DFT results

Formula, Symmetry, System, Functional, Remark, net spin moment [μB per atom], experiment
Co1 Mn1 Pd1 Pt5, Pmm2, fixed MnPdCoNi₅ cell, DFT (PBE), -, 0.47, -
Mo1 Nb1 O5, Amm2, (010) plane strained biaxially by +2%, DFT (PBEsol), doubtful, 0.00, -
Ba2FeTaO6, P4/mmm, +3% shear strain between [001] and [110], LAK, -, 0.49, -
pyrochlore In₂Mn₂O₇, -, "collinear AFM, moments changing sign from one (001) plane to the next", LDA+U, -, 0.00, -
Ag3 Co2 Cu1 Sn2, P-4m2, -, DFT (PBEsol), -, 0.18, -
CuMnV2Se7, C2, on the lattice of CuMnV2S7, vdW-DF-C09, -, 0.33, -
Co1 Ni6 Pt1, Pmm2, -, DFT-LDA, -, 0.71, -
hexagonal close-packed Ni, -, relaxed from hcp, DFT-LDA, -, 0.60, "Ni (fcc, Fm-3m): saturation moment per atom 0.604 μB (0 K)"
Cd2 Fe1 In1 O5, P6₃/mmc, -, r2SCAN meta-GGA, -, 0.55, -
Ca3Mn2O7, Cmcm, -3.6% biaxial strain in the (001) plane, DFT (PBEsol), -, 0.50, -
Ni5 Sc1, P6/mmm, -, r2SCAN meta-GGA, -, 0.32, -
CoFe, Cmmm, at 6 GPa, vdW-DF-cx, -, 2.12, CoFe (phase not stated) at ambient pressure: saturation moment per atom 2.4 μB (293 K)
Nb1 O4 V1, Pbcn, -, DFT (PBEsol), -, 0.33, -
H2 V1, Fm-3m, fixed TiH₂ cell, DFT (PBE), -, 0.00, -
Mn3 Ni1 O8 Sn2, Imma, -, PBE+U, -, 0.21, -
Ge4 Si1 Ti3, P3m1, fixed Sn₃SiGe₄ cell, DFT (PBE), -, 0.54, -
Co2 Ni3 Pd1, P3m1, (0001) plane strained biaxially by -4.5%, DFT-LDA, -, 0.89, -
In1 Ni2 O6 Sb1, R3, (0001) plane strained biaxially by -2%, PBE+U, -, 0.00, -
Cu1 F6 Mn1 Rb2, Fm-3m, -, r2SCAN meta-GGA, -, 0.40, -
Ce1 In5 Rh1, P4/mmm, -, PW91, -, 0.10, -
Mn1 O8 Sr4 Ta1, Cmmm, -, PBE+U, -, 0.00, -
RuCo3Si4, R3, +2% biaxial strain in the (0001) plane, DFT (PBEsol), -, 0.11, -
CoAg2Cu, Ama2, +2% uniaxial strain along [010], DFT (PBEsol), -, 0.37, -
Cu2CoPtAl4, Cmmm, -, r²SCAN+rVV10, -, 0.13, -
Al1 In1 Mn1 Ni1, P4/mmm, (001) plane strained biaxially by +1%, DFT (PBE), -, 0.69, -
Fe6 Ge6 Hf1, P6/mmm, -, DFT (PBE), -, 0.00, -
N1 Ti1, P6₃/mmc, fixed MoN cell, vdW-DF-cx, -, 0.00, -
CsCl-type VFe, -, (001) plane strained biaxially by -1%, DFT (PBEsol), -, 0.38, unstrained VFe (Pm-3m): net moment 0.41 μB/atom (roughly)
Co1 Cu1, P-6m2, (10-10) plane strained biaxially by +1.6%, WC, -, 0.81, -
Ag1 Ni1 O2 Rb1, Cccm, -, PBE+U, -, 0.00, -
cubic SrRuO₃, -, under an applied pressure of 5 GPa, DFT-LDA, -, 0.27, "SrRuO3 (orthorhombic perovskite, Pnma) at ambient pressure: saturation moment per atom 0.32 μB (single crystal, magnetization)"
Cu2 O4 Sn1 Zn1, P-3m1, -, DFT (PBEsol), doubtful, 0.07, -